Computed values

3R-CuCrO$_{2}$
functional: PBE0
lattice parameter a: 2.979 angstrom
c: 17.052 angstrom
lab value: a = 2.971, c = 17.074 Å (powder, 295 K, XRD)

rock-salt NaCl (Fm-3m, #225)
functional: rev-vdW-DF2
lattice parameter a: 5.620 angstrom
lab value: a = 5.64 Å (298 K)

ReB4 (P63/mmc)
functional: MS2
lattice parameter a: 2.910 angstrom
c: 10.796 angstrom
lab value: a = 2.93, c = 10.815 Å (hexagonal, puckered boron layers linked by B2 dumbbells, 300 K, synchrotron powder XRD)

delafossite AgInO2 (R-3m)
functional: PBE+D3
lattice parameter a: 3.300 angstrom
c: 19.021 angstrom
lab value: a = 3.277, c = 18.878 Å (diffraction)

AlTi$_{4}$N$_{3}$ MAX phase
functional: optB88-vdW
lattice parameter a: 2.991 angstrom
c: 23.409 angstrom
lab value: a = 2.99, c = 23.38 Å (hexagonal, 298 K)

AuCu3-type LaPd$_{3}$
functional: AM05
lattice parameter a: 4.147 angstrom
lab value: a = 4.225 Å (diffraction)

BaY2CuO5 (Pnma)
functional: BLYP
lattice parameter a: 12.357 angstrom
b-axis lattice constant: 5.759 angstrom
c: 7.378 angstrom
lab value: a = 12.179, b = 5.659, c = 7.132 Å (293 K, diffraction, on the paper's own axes)

barite-type KClO$_{4}$
functional: DFT-PBE
lattice parameter a: 9.095 angstrom
b-axis lattice constant: 5.824 angstrom
c: 7.455 angstrom
lab value: a = 8.768, b = 5.624, c = 7.204 Å (120 K, diffraction, on the paper's own axes)

α-Cr
functional: DFT-r2SCAN
lattice parameter a: 2.963 angstrom
lab value: a = 2.885 Å (annealed, X-ray diffraction)

vacancy-ordered double perovskite Rb$_{2}$TeBr$_{6}$
functional: r2SCAN+D4
lattice parameter a: 10.786 angstrom
lab value: a = 10.713 Å (X-ray diffraction)

ErSi (Cmcm, #63)
functional: optB88-vdW
lattice parameter a: 4.228 angstrom
b-axis lattice constant: 10.420 angstrom
c: 3.803 angstrom
lab value: a = 4.195, b = 10.353, c = 3.779 Å (diffraction, on the paper's own axes)

demicheleite-(Br) (BiSBr) (Pnma, #62)
functional: revTPSS
lattice parameter a: 8.177 angstrom
b-axis lattice constant: 4.046 angstrom
c: 10.121 angstrom
lab value: a = 8.02, b = 4.01, c = 9.7 Å (diffraction, on the paper's own axes)

YB$_{4}$ (P4/mbm, #127)
functional: BEEF-vdW
lattice parameter a: 7.102 angstrom
c: 4.019 angstrom
lab value: a = 7.11, c = 4.019 Å (tetragonal)

Zn4Si2O7(OH)2·H2O (Imm2)
functional: r2SCAN+D3
lattice parameter a: 8.388 angstrom
b-axis lattice constant: 10.699 angstrom
c: 5.065 angstrom
lab value: a = 8.366, b = 10.714, c = 5.113 Å (70 K, diffraction, on the paper's own axes)

TlCuSe2 (I-42d)
functional: DFT-r2SCAN
lattice parameter a: 5.898 angstrom
c: 11.857 angstrom
lab value: a = 5.844, c = 11.65 Å (chalcopyrite, L.T., 298 K)

HgTe (F-43m, #216)
functional: rev-vdW-DF2
lattice parameter a: 6.592 angstrom
lab value: a = 6.453 Å

SmBiW$_{2}$O$_{9}$ (Pnma, #62)
functional: r2SCAN0
lattice parameter a: 32.251 angstrom
b-axis lattice constant: 5.637 angstrom
c: 3.992 angstrom
lab value: a = 32.38, b = 5.664, c = 3.996 Å (293 K, diffraction, on the paper's own axes)

EuIrGe3 (I4mm)
functional: r2SCANh
lattice parameter a: 4.433 angstrom
c: 10.005 angstrom
lab value: a = 4.43, c = 10.041 Å (tetragonal BaNiSn3-type, powder XRD)

haydeeite (Cu$_{3}$Mg(OH)$_{6}$Cl$_{2}$)
functional: DFT-PBE
lattice parameter a: 6.325 angstrom
c: 5.840 angstrom
lab value: a = 6.273, c = 5.747 Å (293 K, diffraction)

MoSi2-type OsAl$_{2}$
functional: DFT-HSE06
lattice parameter a: 3.151 angstrom
c: 8.296 angstrom
lab value: a = 3.162, c = 8.302 Å

PrNi$_{5}$ (P6/mmm, #191)
functional: DFT-r2SCAN
lattice parameter a: 4.936 angstrom
c: 3.929 angstrom
lab value: a = 4.957, c = 3.976 Å (CaCu5 type)

α-Zn$_{3}$P$_{2}$ (P4$_{2}$/nmc, #137)
functional: RPBE
lattice parameter a: 8.209 angstrom
c: 11.592 angstrom
lab value: a = 8.1, c = 11.45 Å (tetragonal)

In$_{4}$Te$_{3}$ (Pnnm, #58)
functional: DFT-PBEsol
lattice parameter a: 12.692 angstrom
b-axis lattice constant: 15.378 angstrom
c: 4.466 angstrom
lab value: a = 12.749 Å (single crystal, single-crystal X-ray diffraction, on the paper's own axes)

B2 RuGa
functional: DFT-PBE
lattice parameter a: 3.028 angstrom
lab value: a = 3.01 Å (diffraction)